Calculated properties

We ran PBEsol+U on Pt substituting for Si in cubic Mg2SiO4 (#227) (1 in 8) and found that its calculated largest spacing between adjacent energy levels near the Fermi level is 2.640 eV and its calculated highest occupied to lowest unoccupied eigenvalue gap is 0.000 eV. Measurements on undoped Mg2SiO4 (forsterite, Pnma) find a band gap of 8.8 eV. When Ge substituting for Cu in chalcopyrite CuAlS2 (1 in 10) is calculated with HISS, the calculated largest spacing between adjacent energy levels near the Fermi level is 1.835 eV, the calculated highest occupied to lowest unoccupied eigenvalue gap is 0.762 eV, the cell spin magnetic moment is 1 μB and the maximum local spin moment is 0.317 μB. In experiments on undoped CuAlS2 (chalcopyrite, I-42d), the band gap is 3.5 eV (298 K). When triclinic SrAg2SnS3Se (#1) is calculated with hybrid DFT (HSE06), the calculated largest spacing between adjacent energy levels near the Fermi level is 1.064 eV and the calculated highest occupied to lowest unoccupied eigenvalue gap is 1.064 eV. We ran hybrid DFT (HSE06) on Ta substituting for Mo in Sr2CaMoO6 (P21/c) (1 in 4) and found that its calculated largest spacing between adjacent energy levels near the Fermi level is 3.060 eV, its calculated highest occupied to lowest unoccupied eigenvalue gap is 0.732 eV, its cell spin magnetic moment is 1 μB and its maximum local spin moment is 0.258 μB. When undoped Sr2CaMoO6 (P21/c) is measured, the band gap is 2.7 eV (powder, diffuse reflectance). When Lu2C3N6 (R32) is calculated with hybrid DFT (HSE06), the calculated largest spacing between adjacent energy levels near the Fermi level is 4.948 eV and the calculated highest occupied to lowest unoccupied eigenvalue gap is 4.948 eV. When Te substituting for P in trigonal ordered Ba0.5Sr0.5AgP (#164) (1 in 8) is calculated with hybrid DFT (HSE06), the calculated largest spacing between adjacent energy levels near the Fermi level is 0.689 eV and the calculated highest occupied to lowest unoccupied eigenvalue gap is 0.000 eV. We ran DFT (r2SCAN) on monoclinic In2S2Se (#15) and found that its calculated largest spacing between adjacent energy levels near the Fermi level is 0.499 eV and its calculated highest occupied to lowest unoccupied eigenvalue gap is 0.499 eV. We ran r2SCAN+D3(BJ) on Sb substituting for S (site 3 of 7) in P2S7 (P-1) (1 in 28) and found that its calculated largest spacing between adjacent energy levels near the Fermi level is 1.116 eV and its calculated highest occupied to lowest unoccupied eigenvalue gap is 1.116 eV. When Cd substituting for Tl in monoclinic K2TlInO4 (#10) (1 in 6) is calculated with DD-r2SCANH, the calculated largest spacing between adjacent energy levels near the Fermi level is 1.978 eV, the calculated highest occupied to lowest unoccupied eigenvalue gap is 1.241 eV, the cell spin magnetic moment is 1 μB and the maximum local spin moment is 0.294 μB. We ran evGW0@PBEsol on orthorhombic CaPdO3 (#63) and found that its calculated largest spacing between adjacent energy levels near the Fermi level is 2.147 eV and its calculated highest occupied to lowest unoccupied eigenvalue gap is 2.147 eV. When Co substituting for Cu in delafossite CuAlO2 (#166) (1 in 16) is calculated with hybrid DFT (HSE06), the calculated largest spacing between adjacent energy levels near the Fermi level is 2.567 eV, the calculated highest occupied to lowest unoccupied eigenvalue gap is 2.567 eV, the cell spin magnetic moment is 2 μB and the maximum local spin moment is 1.986 μB. When AuGaS2 (Cc) is calculated with DFT (r2SCAN), the calculated largest spacing between adjacent energy levels near the Fermi level is 1.716 eV and the calculated highest occupied to lowest unoccupied eigenvalue gap is 1.716 eV. We ran r2SCAN+D3(BJ)-ATM on a neutral In-site vacancy (next to 2 S and 2 Se) in tetragonal CuIn5S4Se4 (#111) (28-atom cell) and found that its calculated largest spacing between adjacent energy levels near the Fermi level is 0.633 eV and its calculated highest occupied to lowest unoccupied eigenvalue gap is 0.000 eV. When CuIn5S4Se4 (phase not stated) is measured, the band gap is 1.3 eV (film, spray pyrolysis). When a neutral Al self-interstitial in triclinic Ga4Al2PAs5 (#1) (24-atom cell) is calculated with DFT (r2SCAN), the calculated largest spacing between adjacent energy levels near the Fermi level is 0.456 eV and the calculated highest occupied to lowest unoccupied eigenvalue gap is 0.000 eV. When a neutral Cd vacancy in RaCdSbF (P4/nmm) (32-atom cell) is calculated with hybrid DFT (HSE06), the calculated largest spacing between adjacent energy levels near the Fermi level is 0.909 eV and the calculated highest occupied to lowest unoccupied eigenvalue gap is 0.000 eV. When a neutral Si-site vacancy (site 2 of 2) in beta-B3Si (32-atom cell) is calculated with HSE06@PBE, the calculated largest spacing between adjacent energy levels near the Fermi level is 1.188 eV and the calculated highest occupied to lowest unoccupied eigenvalue gap is 1.188 eV. Experiment gives undoped B3Si (Imma) a band gap of 2.0 eV (diffuse reflectance). We ran DFT (PBEsol) on Cl substituting for F (2-fold site) in monoclinic BaYF5 (#15) (1 in 20) and found that its calculated largest spacing between adjacent energy levels near the Fermi level is 6.693 eV and its calculated highest occupied to lowest unoccupied eigenvalue gap is 6.693 eV. When Sb substituting for Te (site 4 of 6) in monoclinic ordered Mg0.25Cd0.625Hg0.125Te (#8) (12.5% Sb) is calculated with MGGAC, the calculated largest spacing between adjacent energy levels near the Fermi level is 1.963 eV and the calculated highest occupied to lowest unoccupied eigenvalue gap is 0.000 eV. We ran r2SCAN+D3(BJ) on stannite Cu2CdSnSe4 (#121) and found that its calculated largest spacing between adjacent energy levels near the Fermi level is 0.512 eV and its calculated highest occupied to lowest unoccupied eigenvalue gap is 0.000 eV. Experiment gives it a band gap of 0.89 eV (tetragonal). We ran r2SCAN+rVV10 on orthorhombic ordered CuIn0.5Ga0.5O2 (#44) and found that its calculated largest spacing between adjacent energy levels near the Fermi level is 0.874 eV and its calculated highest occupied to lowest unoccupied eigenvalue gap is 0.874 eV. We ran hybrid DFT (HSE06) on Ag substituting for Si (site 2 of 5) in 15R-SiC (1 in 20) and found that its calculated largest spacing between adjacent energy levels near the Fermi level is 0.867 eV and its calculated highest occupied to lowest unoccupied eigenvalue gap is 0.000 eV. Experiment gives undoped SiC (15R, R3m) a band gap of 3.05 eV (indirect, exciton gap). When a neutral H interstitial in YScAs2O8 (I-4m2) (36-atom cell) is calculated with hybrid DFT (HSE06), the calculated largest spacing between adjacent energy levels near the Fermi level is 2.326 eV, the calculated highest occupied to lowest unoccupied eigenvalue gap is 1.991 eV, the cell spin magnetic moment is 1 μB and the maximum local spin moment is 0.257 μB. When C substituting for Ge (site 2 of 2) in orthorhombic ordered Sn0.125Ge0.25Si0.625 (#25) (1 in 8) is calculated with DD-r2SCANH, the calculated largest spacing between adjacent energy levels near the Fermi level is 0.490 eV and the calculated highest occupied to lowest unoccupied eigenvalue gap is 0.490 eV. We ran DFT-LDA on orthorhombic Ca2SnS4 (#55) (remark: doubtful) and found that its calculated largest spacing between adjacent energy levels near the Fermi level is 0.603 eV. When Ca2SnS4 (orthorhombic) is measured, the band gap is 2.32 eV. When Bi substituting for Ca in rhombohedral SrCaNI (#160) (1 in 7) is calculated with DD-r2SCANH (remark: doubtful), the calculated largest spacing between adjacent energy levels near the Fermi level is 1.660 eV. When orthorhombic BiVO4 (#52) is calculated with hybrid DFT (HSE06), the calculated largest spacing between adjacent energy levels near the Fermi level is 3.550 eV and the calculated highest occupied to lowest unoccupied eigenvalue gap is 3.550 eV. When Sb substituting for As (site 2 of 5) in monoclinic BeAs2 (#15) (1 in 16) is calculated with DFT-LDA, the calculated largest spacing between adjacent energy levels near the Fermi level is 0.257 eV and the calculated highest occupied to lowest unoccupied eigenvalue gap is 0.257 eV. When Co substituting for Pd in tetragonal Ba4PdP2 (#122) (1 in 4) is calculated with hybrid DFT (HSE06) (remark: doubtful: the moment doesn't fit the electron count, so bands are partly filled on this k-mesh), the calculated largest spacing between adjacent energy levels near the Fermi level is 0.900 eV, the calculated highest occupied to lowest unoccupied eigenvalue gap is 0.000 eV, the cell spin magnetic moment is 2 μB and the maximum local spin moment is 1.986 μB. When O substituting for S in a sheet of SnS2 (1 in 24) is calculated with HSEsol, the calculated largest spacing between adjacent energy levels near the Fermi level is 2.337 eV and the calculated highest occupied to lowest unoccupied eigenvalue gap is 2.337 eV. We ran DD-PBE0 on a neutral O-site vacancy (next to 1 Cd, 1 Mg and 2 Sn) in monoclinic ordered Mg0.5Cd0.5Sn2O3 (#8) (36-atom cell) and found that its calculated largest spacing between adjacent energy levels near the Fermi level is 1.938 eV and its calculated highest occupied to lowest unoccupied eigenvalue gap is 1.938 eV. When a neutral Te-site vacancy (site 1 of 4) in triclinic Ge6SSeTe4 (#1) (24-atom cell) is calculated with hybrid DFT (HSE06), the calculated largest spacing between adjacent energy levels near the Fermi level is 0.563 eV and the calculated highest occupied to lowest unoccupied eigenvalue gap is 0.563 eV. We ran B3PW91 on Se substituting for Nb in rhombohedral KNbO3 (#160) (1 in 9) and found that its calculated largest spacing between adjacent energy levels near the Fermi level is 2.301 eV, its calculated highest occupied to lowest unoccupied eigenvalue gap is 1.816 eV, its cell spin magnetic moment is 1 μB and its maximum local spin moment is 0.233 μB.